Simulation summary

| crystal | symmetry | system | experiment | theory | remark | result |
|---|---|---|---|---|---|---|
| cubic CdIn<sub>2</sub> intermetallic | Fm-3m, No. 225 | - | - | PET-OMAD-S (machine-learned potential) | - | shear modulus (VRH average) 4.83 GPa; isotropic Young's modulus in the Voigt–Reuss–Hill (VRH) scheme 13.92 GPa; elastic stiffness c11 45.09 GPa; elastic stiffness c12 35.95 GPa; elastic stiffness c44 5.02 GPa; ν<sub>H</sub> 0.441 |
| hexagonal NbWAlC (niobium tungsten aluminum carbide) | P6<sub>3</sub>mc, No. 186 | - | - | DFT-PBEsol | - | ΔE<sub>f</sub> -0.33 eV atom⁻¹ |
| cubic perovskite HgCsF<sub>3</sub> | - | at 2.5 gigapascals | - | DFT-PBEsol | - | effective mass of electrons 0.32 m₀ |
| RuCoSi | F-43m | - | - | DFT-PBEsol | - | ΔE<sub>f</sub> -0.06 eV atom⁻¹ |
| rhombohedral YSi<sub>2</sub> (yttrium silicide) | R-3m, No. 166 | in the unit cell of CaSi<sub>2</sub> | unstrained YSi2 (phase not stated): band gap 0 eV (metallic, no gap) | DFT-PBEsol | - | calculated bandgap 0.00 eV |
| C15 Ni<sub>2</sub>Hf | - | - | volume 13.72 Å³/atom (diffraction) | DFT (LDA) | - | mean atomic volume 12.9 Å^3/atom |
| tetragonal SrFI | P4/nmm, No. 129 | - | - | DFT-PBEsol | without LO-TO splitting | maximum zone-center phonon frequency (no LO-TO splitting) 289 1/cm |
| zinc-blende InP | F-43m | - | hole mass 0.64 m_e, shear modulus 36.5 GPa (zincblende, isotropic polycrystal average), Young's modulus 86 GPa, C11 101.1 GPa (298 K), C12 57.6 GPa (single crystal, 298 K) | DFT-PBEsol | - | hole effective mass (harmonic mean over directions) 0.111 m₀; shear modulus (VRH average) 32.27 GPa; isotropic Young's modulus in the Voigt–Reuss–Hill (VRH) scheme 83.41 GPa; elastic stiffness c11 94.68 GPa; elastic stiffness c12 53.01 GPa |
| B2 AlCo | - | -1% [001] uniaxial strain | - | optB86b-vdW | - | density of states within about 0.2 eV of the Fermi energy 0.417 states/eV per atom; direction-averaged ω<sub>p</sub> 4.060 eV; intraband plasma frequency ω<sub>p</sub> (E ∥ ab) 4.093 eV; Drude plasma energy ħω_p along the c axis 3.993 eV; orientationally averaged ρλ figure of merit 16.59 10⁻¹⁶ Ω m²; ρλ perpendicular to the c-axis 16.01 10⁻¹⁶ Ω m² |
| hexagonal VTaB<sub>2</sub> (vanadium tantalum boride) | P-6m2, No. 187 | - | - | DFT-PBEsol | - | theoretical density 8.037 g/cm3; ⟨d<sub>NN</sub>⟩ 2.148 angstrom; unit cell dimension a 3.721 angstrom; lattice parameter c 4.368 angstrom; B-site bond length averaged over the 5 nearest neighbours 2.163 angstrom |
| cubic BaCl<sub>2</sub> | Fm-3m, No. 225 | - | - | DFT (LDA) | - | effective mass of electrons 0.84 m₀ |
| zircon (ZrSiO<sub>4</sub>) | - | - | bulk modulus 224.9 GPa (zircon, single crystal, 300 K, single-crystal X-ray diffraction in diamond-anvil cell) | DFT-PBEsol | - | bulk elastic modulus 221 GPa |
| antifluorite Li2Te | Fm-3m | -1.2% uniaxial strain along [111] | - | DFT-PBEsol | - | hole effective mass (harmonic mean over directions) 0.447 m₀; elastic strain energy 0.504 meV/atom; uniaxial stress σ (positive in tension) -0.602 GPa |
| rock-salt NaI | - | - | volume 33.90 Å³/atom (diffraction) | DFT (LDA) | - | mean atomic volume 30.8 Å^3/atom |
| HfSnC2 | P-4m2 | - | - | AM05 | - | mean atomic volume 15.9 Å^3/atom |
| AgCuPt | F-43m | - | - | DFT-PBE | doubtful | ⟨v<sub>F</sub>⟩ 4.072 10⁵ m/s |
| cubic LiMgRhSn intermetallic | F-43m, No. 216 | - | - | DFT-PBEsol | - | mean atomic volume 16.0 Å^3/atom |
| hexagonal ordered Si<sub>0.5</sub>Ge<sub>0.5</sub> | P-6m2, No. 187 | -2.4% (10-10) biaxial strain | - | DFT (r2SCAN) | - | lattice parameter c 6.296 angstrom; theoretical density 4.077 g/cm3; ⟨d<sub>NN</sub>⟩ 2.344 angstrom; smallest first-neighbour distance of silicon 2.324 angstrom; maximum first-shell bond length around silicon 2.385 angstrom; ε<sub>⊥</sub> (normal to the (10-10) plane) 1.057 % |
| A15 IrV<sub>3</sub> | - | - | a = 4.788 Å (A15) | DFT-PBEsol | - | theoretical density 10.83 g/cm3; ⟨d<sub>NN</sub>⟩ 2.435 angstrom; unit cell dimension a 4.730 angstrom; Ir-site bond length averaged over the 12 nearest neighbours 2.644 angstrom |
| D022 Al<sub>3</sub>Ta | I4/mmm, No. 139 | - | resistivity 141.9 μΩ cm | DFT (r2SCAN) | doubtful | intrinsic resistivity at 300 K 23.0 uOhm cm |
| orthorhombic HAlO<sub>2</sub> | Pmn2<sub>1</sub>, No. 31 | +1.5% (001) biaxial strain | unstrained HAlO2 (Pmn21): volume 7.05 Å³/atom (diffraction) | MACE-MPA-0 (machine-learned potential) | - | mean atomic volume 7.5 Å^3/atom |
| Ag3Sn | Pm-3m | - | Ag3Sn (Pmmn): volume 18.49 Å³/atom (diffraction) | BLYP | - | mean atomic volume 21.3 Å^3/atom |
| Cs2HgO2 | I4/mmm | - | - | DFT-PBE | - | ΔE<sub>f</sub> -1.03 eV atom⁻¹ |
| CaMg2Bi2 | P-3m1 | - | - | WC | - | effective mass of electrons 0.04 m₀ |
| trigonal Al<sub>2</sub>InPAs<sub>2</sub> | P3m1, No. 156 | - | - | PET-OMat-S (machine-learned potential) | - | mean atomic volume 24.4 Å^3/atom |
| Al3In | I4/mmm | - | - | DFT-PBEsol | - | mean atomic volume 18.6 Å^3/atom |
| tetragonal TiRhCoAl intermetallic | P4mm, No. 99 | - | - | DFT (r2SCAN) | - | ΔE<sub>f</sub> -0.73 eV atom⁻¹ |
| InCu | P4/nmm | on the lattice of TiCu | - | DFT-PBEsol | - | ρλ perpendicular to the c-axis 8.162 10⁻¹⁶ Ω m²; out-of-plane (c-axis) ρλ product 10.08 10⁻¹⁶ Ω m² |
| half-Heusler HfPtGe | F-43m | - | - | GW (G0W0@PBEsol) | - | calculated E<sub>g</sub> (direct) 1.671 eV |
| TaMo2 | I4/mmm | - | - | DFT-PBEsol | - | theoretical density 12.88 g/cm3; ⟨d<sub>NN</sub>⟩ 2.730 angstrom; unit cell dimension a 3.169 angstrom; lattice parameter c 9.570 angstrom; Mo-site bond length averaged over the 10 nearest neighbours 2.825 angstrom |
| tetragonal SrAg<sub>2</sub>Si<sub>2</sub> (strontium silver silicide) | I4/mmm, No. 139 | - | - | DFT-PBEsol | - | ΔE<sub>f</sub> -0.36 eV atom⁻¹ |
| zinc-blende BP | F-43m | - | BP (F-43m): smallest direct gap 4.25 eV (film, photo- and electroreflectance) | hybrid DFT (HSE06) | - | calculated E<sub>g</sub> (direct) 4.358 eV |